First-principles data

HSE06 hybrid DFT gives Cu2Ag2SnSb [P4mm] (remark: without LO-TO splitting) a maximum zone-center phonon frequency (no LO-TO splitting) of 177 cm^-1. HSE06 hybrid DFT predicts that HgAg$_{2}$SiS$_{4}$ [Pmn2$_{1}$] has a calculated direct band gap of 1.702 eV. DFT (PBEsol) predicts that Ru$_{3}$PtNi$_{2}$ intermetallic [P3m1] has a total magnetic moment per atom of 0.18 μB/atom. DFT (PBEsol) predicts that Ga$_{2}$In$_{2}$AsP$_{2}$Sb [P2] (remark: without LO-TO splitting) has a maximum zone-center phonon frequency (no LO-TO splitting) of 310 cm^-1. PET-MAD-S 1.6 (machine-learned potential) gives Si$_{4}$Ge$_{3}$C [Cm] a largest normal-mode wavenumber at the simulation cell's Brillouin-zone center of 710.4 cm^-1 and an alloy formation enthalpy from the C2/m parent compounds SiGe and SiC of 155.4 meV atom⁻¹. HISS predicts that Al$_{2}$InP$_{2}$N [P3m1] has a calculated direct band gap of 1.242 eV. r2SCAN meta-GGA gives Cs$_{5}$RbAu$_{4}$I$_{2}$ (cesium rubidium gold iodide) [C2/m] an E$_{form}$ of -0.82 eV/atom. r2SCAN meta-GGA gives Zn$_{4}$Au$_{4}$CdMgBa$_{2}$ [C2/m] (remark: without LO-TO splitting) a maximum zone-center phonon frequency (no LO-TO splitting) of 219 cm^-1. DFT-LDA predicts that KTlPb$_{2}$Cl$_{6}$ (potassium thallium lead chloride) [R3] (remark: doubtful) has an average high-frequency dielectric constant of 3.887, a direction-averaged n(0) of 1.972 and a birefringence Δn (n$_{e}$ − n$_{o}$) of -0.036. DFT (PBEsol) predicts that SrYIr$_{4}$ intermetallic [F$\bar{4}$3m] has a mean atomic volume of 18.0 Å^3/atom. HSEsol gives ordered Hf$_{0.5}$Zr$_{0.5}$Ni$_{2}$ [F$\bar{4}$3m] a calculated E$_{g}$ of 0.00 eV. DFT (PBEsol) predicts that 2H-SiC [P63mc] has a mean atomic volume of 10.4 Å^3/atom. As measured, SiC (P63mc) has a volume of 10.34 Å³/atom (diffraction). PBEsol+SOC predicts that NiRh$_{2}$ intermetallic [I4/mmm] has a calculated E$_{g}$ of 0.00 eV. SevenNet-l3i5 (machine-learned potential) predicts that ScBi$_{3}$S$_{6}$ (scandium bismuth sulfide) [R$\bar{3}$] has an elastic stiffness constant C$_{44}$ of 16.13 GPa, a Poisson's ratio (Voigt–Reuss–Hill average) of 0.371, a speed of sound (longitudinal, polycrystalline) of 3.464 km/s, a transverse sound velocity v$_{t}$ of the polycrystalline aggregate of 1.569 km/s and a Debye characteristic temperature from elastic data of 176.2 K. SG4 gives Cs$_{3}$RbNa$_{2}$As$_{2}$ (cesium rubidium sodium arsenide) [P3m1] (using the Cs$_{3}$RbNa$_{2}$P$_{2}$ cell parameters) a minimum optical phonon frequency ω$_{min}$ at the Γ point (imaginary modes negative) of 28.05 cm^-1. r2SCAN meta-GGA gives LiNb3O8 [Cm] a mean atomic volume of 13.3 Å^3/atom. In the lab, LiNb3O8 (P21/c) shows a volume of 11.39 Å³/atom (diffraction). DFT-LDA gives Ba$_{2}$AgCu intermetallic [R3m] (remark: without LO-TO splitting) a maximum zone-center phonon frequency (no LO-TO splitting) of 190 cm^-1. HISS+SOC predicts that Ba$_{2}$AlNbO$_{6}$ (barium aluminum niobium oxide) [Fm$\bar{3}$m] (at 3 GPa) has a calculated direct band gap of 5.217 eV. B3PW91 predicts that stannite ZnCu$_{2}$GeSe$_{4}$ [I$\bar{4}$2m] has a calculated E$_{g}$ of 1.11 eV. When ZnCu2GeSe4 (tetragonal) is measured, the band gap is 1.63 eV. rVV10 predicts that Ge$_{2}$TiCl$_{8}$ [C2/m] has a calculated direct band gap of 1.375 eV. HISS predicts that CuAg$_{2}$AsTe$_{4}$ [I$\bar{4}$] (-1% isotropic strain within the (110) plane) has a ΔE vs. the undeformed cell of 1.413 meV atom⁻¹ and a mean in-plane stress (negative in compression) of -0.763 GPa. r2SCAN meta-GGA gives Zn$_{3}$MgS$_{3}$Se [Amm2] (-2% isotropic strain within the (001) plane) a maximum first-shell Se–neighbour separation r$_{max}$ of 2.446 Å and a lattice strain perpendicular to the (001) planes of 2.427 %. DFT (PBEsol) predicts that La$_{2}$RhSe (lanthanum rhodium selenide) [R$\bar{3}$m] has a mean atomic volume of 26.6 Å^3/atom. r2SCAN meta-GGA predicts that Al$_{3}$PAsSb [P3m1] has a hole effective mass (harmonic mean over directions) of 0.266 m_e, a modulus of rigidity (Hill average) of 41.59 GPa, a Young's modulus E in the Hill approximation of 104.4 GPa, an elastic stiffness constant C$_{11}$ of 132.8 GPa and an elastic stiffness constant C$_{12}$ of 42.11 GPa.